DFT results

DFT (r2SCAN) predicts that the (10-11) surface of rhombohedral Ni3Cu2 [R-3m, #166] (8.5 Å film) has a theoretical band gap of 0.00 eV.

AM05 gives cubic Mg4SiGeO8 [F-43m, #216] a theoretical band gap of 3.96 eV.

hybrid DFT (HSE06) predicts that the (001) surface of orthorhombic YbPtGe [Pnma, #62] (14.9 Å film) has a theoretical band gap of 0.00 eV. Experimentally, bulk YbPtGe (Pnma) has a band gap of 0 eV (a metal, no gap).

hybrid DFT (HSE06) gives Pb3Sn2SeTe4 [I4/mmm] a theoretical band gap of 0.37 eV.

BLYP gives the (100) surface of SrCaMgAsSb [Cmc21] (6.7 Å film) a theoretical band gap of 0.27 eV.

hybrid DFT (HSE06) gives wurtz-stannite Ag2CdGeS4 a theoretical band gap of 1.82 eV. As measured, Ag2CdGeS4 (orthorhombic, Pna2_1, Pna21) has a band gap of 2.32 eV.

DFT (LDA) gives monoclinic Ba2Sr6Ca [C2/m, #12] a theoretical band gap of 0.00 eV.

DFT (r2SCAN) gives monoclinic FeCo6NiPd [Cm, #8] a theoretical band gap of 0.00 eV.

PBE0@PBE gives an ultrathin sheet of 2H-cadmium(II) iodide [P-3m1, #164] (1 layer) a theoretical band gap of 4.10 eV. When CdI2 (P-3m1) is measured, the band gap is 3.48 eV (an indirect gap, at 77 K, by optical absorption, on a single crystal).

r2SCAN+rVV10 predicts that the (111) surface of vacancy-ordered double perovskite rubidium hafnium chloride (5.8 Å film) has a theoretical band gap of 4.73 eV.

DFT (r2SCAN) gives the (110) surface of LaYSc2O6 [Pmn21] (9.3 Å film) a theoretical band gap of 3.69 eV.

DFT (PBEsol) predicts that the (101) surface of tetragonal V5Cr4Zn [P4/mmm, #123] (11.4 Å film) has a theoretical band gap of 0.00 eV.

r2SCAN+rVV10 gives the (10-10) surface of rhombohedral Sc4CoPd2Zn [R-3m, #166] (6.6 Å film) a theoretical band gap of 0.00 eV.

hybrid DFT (HSE06) gives the (010) surface of orthorhombic La3PdGe3 [Imm2, #44] (10.8 Å film) a theoretical band gap of 0.00 eV.

r2SCAN+SOC gives the (110) surface of Sr2MgAu [P4/mmm] (16.1 Å film) a theoretical band gap of 0.00 eV.

HSE06+D3(BJ) gives monoclinic Sc2GeBr2 [C2/m, #12] a theoretical band gap of 0.32 eV.

DFT (LDA) gives the (001) surface of IrPt8 [I4/mmm] (3.9 Å film) a theoretical band gap of 0.00 eV.

HISS predicts that the (010) surface of monoclinic ScHf2Zr3N6 [C2/m, #12] (4.8 Å film) has a theoretical band gap of 0.00 eV.

HSE12 predicts that monoclinic Ag2HgGeO2Te2 [C2, #5] has a theoretical band gap of 0.83 eV.

hybrid DFT (HSE06) gives the (100) surface of marcasite-type NiSe2 [Pnnm] (7.3 Å film) a theoretical band gap of 0.00 eV.

hybrid DFT (HSE06) predicts that tetragonal MnCoSe2 [P-4m2, #115] (remark: doubtful) has a theoretical band gap of 0.41 eV.

DFT (PBEsol) predicts that NaAlSn2O6 [R3] has a theoretical band gap of 1.93 eV.

hybrid DFT (HSE06) gives the (11-20) surface of trigonal InAlBP3 [P3m1, #156] (9.3 Å film) a theoretical band gap of 1.21 eV.

hybrid DFT (HSE06) gives Y3Sc3RhSi2 [P-62m] a theoretical band gap of 0.00 eV.